First-principles data

Calculations on Lu2CuSe3Cl in P3m1 with r²SCAN yield an electronic permittivity by r2SCAN of 6.60.

With r²SCAN, we obtain for CsAuS2 in P2/c an electronic permittivity by r2SCAN of 4.19.

Calculations on vacancy-ordered double perovskite Cs2PtBr6 with r²SCAN yield an electronic permittivity by r2SCAN of 3.83.

As measured, Al2O3 (R-3c) has an electronic permittivity of 3.1 (single crystal, 300 K). With r²SCAN, we obtain for alpha-Al2O3 in R-3c an electronic permittivity by r2SCAN of 3.04.

Calculations on cubic K2PtBr6 in Fm-3m with r²SCAN yield an electronic permittivity by r2SCAN of 4.06.

Calculations on CaLu2O2F4 in P-3m1 with r²SCAN yield an electronic permittivity by r2SCAN of 2.88.

Calculations on vacancy-ordered double perovskite Cs2TeCl6 in Fm-3m with r²SCAN yield an electronic permittivity by r2SCAN of 3.30.

Calculations on RhSbO4 in P-421m with r²SCAN yield an electronic permittivity by r2SCAN of 6.48.

With r²SCAN, we obtain for Ra2BaTeO6 in Fm-3m an electronic permittivity by r2SCAN of 3.76.

As measured, AlPO4 (P3221) has an electronic permittivity of 2.35 (along c, optical value quoted from Weber's handbook). With r²SCAN, we obtain for AlPO4 in Cc an electronic permittivity by r2SCAN of 2.25.

Calculations on Rb2SbBrCl4 in I4mm with r²SCAN yield an electronic permittivity by r2SCAN of 2.98.

Calculations on Ra2BaI6 in I4/mmm with r²SCAN yield an electronic permittivity by r2SCAN of 3.51.